DFT results

With revPBE, we obtain for orthorhombic NaLiCu2Hf4Se10 (space group Amm2, #38) (remark: doubtful: it includes the strain energy of another functional's geometry) an enthalpy of formation of -1.11 eV per atom. With PBEsol, we obtain for hexagonal vanadium diboride a c-axis resistivity scaling figure of merit (ρ_0λ) of 6.329 10⁻¹⁶ Ω m². Calculations on the (100) surface of TaReSi4 (space group C2/m) (11.9 Å film) with WC yield a DOS within ~0.2 eV of E_F of 0.443 states/eV per atom. Calculations on the (100) surface of SnSiO4 (space group Pmn21) (4.4 Å film) with PBEsol+D3(BJ) (remark: doubtful: the gap is so narrow that the bands may be crossed or inverted) yield a calculated energy band gap of 0.09 eV. With PBEsol, we obtain for hexagonal CsTaTe3 (space group P63/mmc, #194) a cell volume per atom of 34.2 A^3/atom. With r2SCAN, we obtain for Si substituting for Sb in Ga2AsSb (space group P3m1) (1 in 9) a substitution energy E_sub of 0.62 eV. With PBEsol, we obtain for the rhombohedral In3Ga2P3As2(11-20) surface (space group R3m, #160) (8.2 Å film) an EA of 4.00 eV. With PW91, we obtain for orthorhombic NbIrSi (space group Pnma, #62) (remark: doubtful: it includes the strain energy of another functional's geometry) an enthalpy of formation of -0.83 eV per atom. Calculations on a neutral nitrogen vacancy defect (next to 3 Mo and 1 W) in trigonal WMoN2 (space group P3m1, #156) (36-atom cell) with PBEsol yield a DOS within ~0.4 eV of E_F of 0.666 states/eV per atom. With revPBE, we obtain for a freestanding sheet of tetragonal iron selenide (space group P4/nmm, #129) (1 layer) (remark: doubtful) a work function of 4.11 eV. When FeSe (P4/nmm) is measured, the work function is 5.05 eV (on the (001) face, by laser photoemission, on a cleaved crystal). With PBE+D3, we obtain for a neutral Si vacancy in willemite-II Si3N4 (space group I-43d) (28-atom cell) a net spin magnetisation per cell of 4 Bohr magnetons and a maximum local spin moment of 0.233 Bohr magnetons. With PBE+D3(BJ), we obtain for a neutral As-on-Te antisite (site 3 of 3) in As2Te3 (space group C2/m) (30-atom cell) a mean outward relaxation of the nearest neighbours around the defect of -0.212 Å and a maximum host-atom displacement Δr_max of 0.233 Å. With PBEsol, we obtain for a neutral aluminum vacancy defect (next to 1 As and 3 P) in rhombohedral Al2PAs (space group R3m, #160) (under +1.2% of biaxial strain in the (0001) plane ({111} on the underlying cubic axes), 52-atom cell) a mean outward relaxation of the nearest neighbours around the defect of -0.157 Å and a maximum host-atom displacement Δr_max of 0.514 Å. With PBE, we obtain for a neutral nitrogen vacancy defect (site 2 of 2) in rhombohedral Zr5C2N3 (space group R-3m, #166) (40-atom cell, from the pure elements) a ΔE_f of 2.93 eV. Calculations on a gallium atom occupying an aluminum lattice site in tetragonal IrCoAl2 (space group P4/mmm, #123) (6.25% Ga) with PBEsol yield a DOS within ~0.4 eV of E_F of 0.328 states/eV per atom, a spin polarization ratio near the Fermi energy of 10.34 %, a net spin magnetisation per cell of 1.519 Bohr magnetons and a maximum local spin moment of 0.242 Bohr magnetons. Calculations on a neutral H interstitial in C49 HfSi2 (space group Cmcm) (30-atom cell, Hf-rich) with PBEsol yield a ΔE_f of 0.95 eV.